β-indium monoselenide (P6_3/mmc) by RS-DDH → computed direct band gap 1.272 eV; vs experimental value: band gap 1.34 eV (as the energy of the lowest free exciton, at 17 K, by optical absorption, on a single crystal)
Ga4PAs2Sb (P-4m2) by r²SCAN → computed direct band gap 0.745 eV
scandium aluminum nitride (ScAlN2) (P2/m) by LDA → computed direct band gap 0.569 eV
lithium vanadium oxide (LiVO2) (P6_3/mmc) by rSCAN → computed direct band gap 1.376 eV
SnPbS2 (Pm) by LDA (remark: doubtful: the cells may differ in a second way, such as a distortion that only some of them made, so their differences needn't come from the stated change) → computed direct band gap 0.922 eV
thallium hexafluorophosphate (R-3m), (0001) plane strained biaxially by +1.6%, remaining dimensions unchanged by DD-r2SCANH → computed direct band gap 9.926 eV
magnesium yttrium selenide (MgY4Se7) (Cm) by DD-RSH-CAM → computed direct band gap 2.221 eV
spinel zinc gallate (Fd-3m) by r2SCAN+rVV10 → computed direct band gap 3.425 eV
calcium zinc oxide (Ca2Zn3O5) (R3m) by HSE06 → computed direct band gap 2.900 eV
Ca3Se2Te (P-3m1) by HSE06 → computed direct band gap 3.247 eV
cesium nitrite (Imm2) by revPBE0 → computed direct band gap 5.419 eV
HfSeH2 (R3m), -2.25% biaxial strain in the (0001) plane by GW (G0W0 from HSE06) → computed direct band gap 1.637 eV